Computed values

MgCd2Te3 [No. 9] by HSE06 → lattice thermal conductivity along the most conductive direction at room temperature from the Boltzmann transport equation with HSE06 4.92 W/m-K
beta-NaFeO2-type MgSiN2, temperature: 300, grain: 1000 by HSE06 → lattice thermal conductivity along the most conductive direction at room temperature from the Boltzmann transport equation with HSE06 61.17 W/m-K, isotopically pure mean κ_L at room temperature (HSE06, BTE) 61.25 W/m-K, HSE06-BTE ratio of four-phonon to total scattering for heat-conducting modes at room temperature 2.1 %, mean free path above which phonons carry half of the heat at room temperature (Boltzmann transport, HSE06) 216.2 nm, κ_ph(300 K) along a from HSE06 Boltzmann transport calculations 53.63 W/m-K, b-axis lattice thermal conductivity at room temperature (HSE06, phonon BTE) 61.17 W/m-K [experiment: thermal conductivity 21.9 W/(m K) (ceramic)]
ScVO3 [Ibca], temperature: 300, grain: 50 by HSE06 (remark: without scattering by spins, k-mesh untested) → lattice thermal conductivity along the most conductive direction at room temperature from the Boltzmann transport equation with HSE06 14.98 W/m-K, isotopically pure mean κ_L at room temperature (HSE06, BTE) 14.50 W/m-K, κ_ph(300 K) along a from HSE06 Boltzmann transport calculations 14.98 W/m-K, b-axis lattice thermal conductivity at room temperature (HSE06, phonon BTE) 14.86 W/m-K, c-axis κ_l at room temperature obtained by solving the BTE at the HSE06 level 13.64 W/m-K
inverse spinel Cd2SnO4 [No. 74] by HSE06 → lattice thermal conductivity along the most conductive direction at room temperature from the Boltzmann transport equation with HSE06 10.68 W/m-K
Sc2Si2O7 [No. 14], temperature: 300 by HSE06 → lattice thermal conductivity along the most conductive direction at room temperature from the Boltzmann transport equation with HSE06 8.66 W/m-K, isotopically pure mean κ_L at room temperature (HSE06, BTE) 7.82 W/m-K, HSE06-BTE ratio of four-phonon to total scattering for heat-conducting modes at room temperature 9.4 %, mean free path above which phonons carry half of the heat at room temperature (Boltzmann transport, HSE06) 49.0 nm, κ_ph(300 K) along a from HSE06 Boltzmann transport calculations 7.77 W/m-K, b-axis lattice thermal conductivity at room temperature (HSE06, phonon BTE) 7.47 W/m-K [experiment: Sc2Si2O7 (C2/m): thermal conductivity 9.3 W/(m K) (polycrystal, 295 K, steady-state thermoreflectance)]
Zr3Ni3Sb4 [No. 220] by HSE06 → lattice thermal conductivity along the most conductive direction at room temperature from the Boltzmann transport equation with HSE06 4.52 W/m-K
LiSrSbS3 [No. 14], temperature: 300 by HSE06 → lattice thermal conductivity along the most conductive direction at room temperature from the Boltzmann transport equation with HSE06 1.41 W/m-K, isotopically pure mean κ_L at room temperature (HSE06, BTE) 1.22 W/m-K, HSE06-BTE ratio of four-phonon to total scattering for heat-conducting modes at room temperature 6.8 %, mean free path above which phonons carry half of the heat at room temperature (Boltzmann transport, HSE06) 15.3 nm, κ_ph(300 K) along a from HSE06 Boltzmann transport calculations 1.41 W/m-K, b-axis lattice thermal conductivity at room temperature (HSE06, phonon BTE) 1.16 W/m-K
rock-salt MgSe, temperature: 300 by HSE06 → lattice thermal conductivity along the most conductive direction at room temperature from the Boltzmann transport equation with HSE06 9.49 W/m-K, isotopically pure mean κ_L at room temperature (HSE06, BTE) 9.75 W/m-K, HSE06-BTE ratio of four-phonon to total scattering for heat-conducting modes at room temperature 21.8 %, mean free path above which phonons carry half of the heat at room temperature (Boltzmann transport, HSE06) 64.0 nm, κ_ph(300 K) along a from HSE06 Boltzmann transport calculations 9.49 W/m-K, b-axis lattice thermal conductivity at room temperature (HSE06, phonon BTE) 9.49 W/m-K
Sr2La2O5 [No. 64], temperature: 300 by HSE06 → lattice thermal conductivity along the most conductive direction at room temperature from the Boltzmann transport equation with HSE06 2.09 W/m-K, isotopically pure mean κ_L at room temperature (HSE06, BTE) 1.94 W/m-K, HSE06-BTE ratio of four-phonon to total scattering for heat-conducting modes at room temperature 12.9 %, mean free path above which phonons carry half of the heat at room temperature (Boltzmann transport, HSE06) 7.2 nm, κ_ph(300 K) along a from HSE06 Boltzmann transport calculations 2.09 W/m-K, b-axis lattice thermal conductivity at room temperature (HSE06, phonon BTE) 1.68 W/m-K
MgP2 [Pna21] by HSE06 → lattice thermal conductivity along the most conductive direction at room temperature from the Boltzmann transport equation with HSE06 16.14 W/m-K
InAl3P4 [P-43m] by HSE06 → lattice thermal conductivity along the most conductive direction at room temperature from the Boltzmann transport equation with HSE06 36.30 W/m-K
Ca4HfO6 [No. 167] by HSE06 → lattice thermal conductivity along the most conductive direction at room temperature from the Boltzmann transport equation with HSE06 3.17 W/m-K
Hf2(CN2)N2 [No. 164] by HSE06 → lattice thermal conductivity along the most conductive direction at room temperature from the Boltzmann transport equation with HSE06 3.38 W/m-K
CuHg2BS4 [No. 82] by HSE06 → lattice thermal conductivity along the most conductive direction at room temperature from the Boltzmann transport equation with HSE06 1.19 W/m-K
stannite-type CuZn2InS4, temperature: 300 by HSE06 → lattice thermal conductivity along the most conductive direction at room temperature from the Boltzmann transport equation with HSE06 13.63 W/m-K, isotopically pure mean κ_L at room temperature (HSE06, BTE) 13.68 W/m-K, HSE06-BTE ratio of four-phonon to total scattering for heat-conducting modes at room temperature 16.3 %, mean free path above which phonons carry half of the heat at room temperature (Boltzmann transport, HSE06) 260.3 nm, κ_ph(300 K) along a from HSE06 Boltzmann transport calculations 13.46 W/m-K, b-axis lattice thermal conductivity at room temperature (HSE06, phonon BTE) 13.46 W/m-K
beta′-MoO3 by HSE06 → lattice thermal conductivity along the most conductive direction at room temperature from the Boltzmann transport equation with HSE06 7.63 W/m-K
monoclinic Mg2B2O5 by HSE06 → lattice thermal conductivity along the most conductive direction at room temperature from the Boltzmann transport equation with HSE06 8.91 W/m-K
double perovskite Sr2ZnWO6 [No. 14], temperature: 300 by HSE06 → lattice thermal conductivity along the most conductive direction at room temperature from the Boltzmann transport equation with HSE06 2.87 W/m-K, isotopically pure mean κ_L at room temperature (HSE06, BTE) 2.69 W/m-K, HSE06-BTE ratio of four-phonon to total scattering for heat-conducting modes at room temperature 10.5 %, mean free path above which phonons carry half of the heat at room temperature (Boltzmann transport, HSE06) 10.6 nm, κ_ph(300 K) along a from HSE06 Boltzmann transport calculations 2.80 W/m-K, b-axis lattice thermal conductivity at room temperature (HSE06, phonon BTE) 2.46 W/m-K
EuMnSbF [No. 129], temperature: 300 by HSE06 (remark: without scattering by spins) → lattice thermal conductivity along the most conductive direction at room temperature from the Boltzmann transport equation with HSE06 3.24 W/m-K, isotopically pure mean κ_L at room temperature (HSE06, BTE) 2.87 W/m-K, κ_ph(300 K) along a from HSE06 Boltzmann transport calculations 3.24 W/m-K, b-axis lattice thermal conductivity at room temperature (HSE06, phonon BTE) 3.24 W/m-K, c-axis κ_l at room temperature obtained by solving the BTE at the HSE06 level 2.12 W/m-K
Zn2GeS4 [No. 121], temperature: 300 by HSE06 → lattice thermal conductivity along the most conductive direction at room temperature from the Boltzmann transport equation with HSE06 17.05 W/m-K, isotopically pure mean κ_L at room temperature (HSE06, BTE) 13.25 W/m-K, HSE06-BTE ratio of four-phonon to total scattering for heat-conducting modes at room temperature 10.4 %, mean free path above which phonons carry half of the heat at room temperature (Boltzmann transport, HSE06) 167.5 nm, κ_ph(300 K) along a from HSE06 Boltzmann transport calculations 10.49 W/m-K, b-axis lattice thermal conductivity at room temperature (HSE06, phonon BTE) 10.49 W/m-K
Cu2BeSnTe4 [No. 82] by HSE06 → lattice thermal conductivity along the most conductive direction at room temperature from the Boltzmann transport equation with HSE06 8.33 W/m-K
tetradymite (Bi2Te2S) [R-3m], temperature: 300 by HSE06+D3 (remark: k-mesh untested) → lattice thermal conductivity along the most conductive direction at room temperature from the Boltzmann transport equation with HSE06 3.15 W/m-K, isotopically pure mean κ_L at room temperature (HSE06, BTE) 2.61 W/m-K, κ_ph(300 K) along a from HSE06 Boltzmann transport calculations 3.15 W/m-K, b-axis lattice thermal conductivity at room temperature (HSE06, phonon BTE) 3.15 W/m-K, c-axis κ_l at room temperature obtained by solving the BTE at the HSE06 level 1.47 W/m-K
Ti3SnO8 [No. 3] by HSE06 → lattice thermal conductivity along the most conductive direction at room temperature from the Boltzmann transport equation with HSE06 9.07 W/m-K
ScInO3 [No. 148] by HSE06 → lattice thermal conductivity along the most conductive direction at room temperature from the Boltzmann transport equation with HSE06 11.07 W/m-K